compound, space group, system, method, remark, result, experimental value
defect chalcopyrite zinc gallium selenide, -, structure relaxed at the r²SCAN level, HSE06 hybrid DFT, -, computed bandgap energy 2.5 eV, "band gap 2.2 eV (defect chalcopyrite, 298 K, approximate)"
rock-salt RbI, Fm-3m, -, DFT (PBE), -, shear modulus of a randomly oriented polycrystal 4.84 GPa; Young's modulus of a randomly oriented polycrystal 12.4 GPa; Poisson coefficient ν in the isotropic approximation 0.280; elastic stiffness constant C11 21.8 GPa; elastic stiffness constant C12 3.2 GPa; elastic stiffness constant C13 3.2 GPa, "shear modulus 5 GPa, Young's modulus 13 GPa (polycrystal, 298 K), Poisson's ratio 0.303 (isotropic average of measured elastic constants), C11 25.73 GPa (300 K), C12 3.75 GPa (rock salt, single crystal)"
beta-silver telluride, -, -, HSE06+D3, -, formation energy from the elements -0.1 eV atom⁻¹, "formation enthalpy -37.2 kJ/mol, or -0.129 eV/atom (298 K)"
cubic silicon hexaboride, -, -, HSEsol, -, computed bandgap energy 0.5 eV, SiB6 (Pnnm): band gap 0.5 eV (approximate)
AuIn2, Fm-3m, -, vdW-DF-cx, -, shear modulus of a randomly oriented polycrystal 20.0 GPa; Young's modulus of a randomly oriented polycrystal 54.3 GPa; Poisson coefficient ν in the isotropic approximation 0.361; elastic stiffness constant C11 88.9 GPa; elastic stiffness constant C12 53.0 GPa; elastic stiffness constant C13 53.0 GPa, -
chalcopyrite copper aluminum disulfide, -, -, HSE06 hybrid DFT, -, bulk elastic modulus 81 GPa, bulk modulus 94 GPa (chalcopyrite)
gillespite I (BaFeSi₄O₁₀), -, -, PBE0, -, computed minimum direct energy gap 5.15 eV, -
ZnSb2O6, P42/mnm, on the r2SCAN structure, B3LYP, -, computed minimum direct energy gap 3.00 eV, "band gap 3.38 eV (tri-rutile, single crystal, optical absorption)"
Ruddlesden–Popper Sr3Ti2O7, I4/mmm, -, PBE0, -, formation energy from the elements -3.2 eV atom⁻¹, -
pyrochlore yttrium dititanate, -, -, HSE06+D3, -, computed minimum direct energy gap 4.61 eV, -
cubic double perovskite barium yttrium tantalate, -, -, DFT (PBEsol), -, computed bandgap energy 3.5 eV, "band gap 4.6 eV (powder, diffuse reflectance)"
BaCoF₄, "Cmc2₁, orthorhombic", -, revPBE, -, spin magnetic moment μS on the cobalt atom 2.53 Bohr magnetons, "ordered moment 3.4 μB (for Co, 4.7 K)"
zinc-blende GaN, F-43m, -, revPBE+D3, without LO-TO splitting, highest phonon wavenumber at q = 0 (without LO–TO splitting) 539 cm-1, highest zone-centre phonon 552 cm⁻¹
Ba2EuSbO6, Fm-3m, -, B3LYP, -, clamped-ion dielectric permittivity ε(∞) 3.88, -
YNiAl₂, "Cmcm, orthorhombic", -, rVV10, -, lattice constant a 4.070 Å; b lattice parameter 10.290 Å; lattice parameter c 6.877 Å, -
monoclinic molybdenum dioxide, "P2₁/c, monoclinic", -, PBE0, in its own antiferromagnetic order, net magnetization 0.0 μ_B/atom, -
delta-aluminum oxyhydroxide, "Pmn2₁, orthorhombic", -, r²SCAN+rVV10, -, formation energy from the elements -2.5 eV atom⁻¹, "AlO(OH) (boehmite, Cmcm): formation enthalpy -1000 kJ/mol, or -2.591 eV/atom (298 K)"
reedmergnerite (NaSi₃BO₈), -, -, B3LYP, -, elastic stiffness constant C33 114 GPa; elastic stiffness constant C44 60.9 GPa; elastic stiffness constant C66 38.5 GPa, -
CaWO₄ (calcium tungstate), "I4₁/a, tetragonal", -, revPBE, -, static dielectric constant κ 12, "static permittivity 10 (ceramic, microwave frequency, sintered 1150 C)"
Mo, Im-3m, -, HSEsol, -, Debye temperature (ΘD) 504 K, Debye temperature 450 K (bcc)
calcite-type GaBO3, R-3c, -, B3LYP, -, cell volume per atom 9 Å^3/atom, "volume 8.53 Å³/atom (100 K, diffraction)"
Y3Sc2Al3O12, Ia-3d, -, vdW-DF3-opt2, -, formation energy from the elements -3.6 eV atom⁻¹, -
CoTa₂O₆ (cobalt tantalate), "P4₂/mnm, tetragonal", -, r²SCAN0, -, computed bandgap energy 5.1 eV, "optical gap 3.22 eV (taking the gap as direct, at an unstated temperature, by diffuse reflectance, on a powder)"
Ca₄Al₆WO₁₆, "I4̄3m, cubic", -, HSEsol, -, computed minimum direct energy gap 5.53 eV, -
SrFe2As2, I4/mmm, -, revPBE, -, computed bandgap energy 0.0 eV, -
Dy₃Ga₅O₁₂ garnet, -, -, r2SCAN meta-GGA, -, static dielectric constant κ 13, "static permittivity 12.15 (ceramic, at 14.6 GHz)"
cubic scandium fluoride, -, -, vdW-DF3-opt2, -, formation energy from the elements -4.1 eV atom⁻¹, formation enthalpy -1629.2 kJ/mol (298 K)
MnP-type NiSi, Pnma, -, revPBE+D3, -, bulk elastic modulus 181 GPa, "bulk modulus 165 GPa (powder, 300 K, synchrotron X-ray diffraction in a diamond anvil cell)"
chalcopyrite copper gallium sulfide, -, -, revPBE+D3, -, cell volume per atom 18 Å^3/atom, volume 18.72 Å³/atom (diffraction)
zircon-type lutetium orthovanadate, -, -, revPBE+D3, -, maximum phonon frequency at Γ with the non-analytical term correction 943 cm-1, -
NiCO₃ (nickel carbonate), "R3̄c, rhombohedral", -, rVV10, in its own antiferromagnetic order, net magnetization 0.0 μ_B/atom, -
PdCrO₂ delafossite, -, -, PBE0, -, bulk elastic modulus 194 GPa, -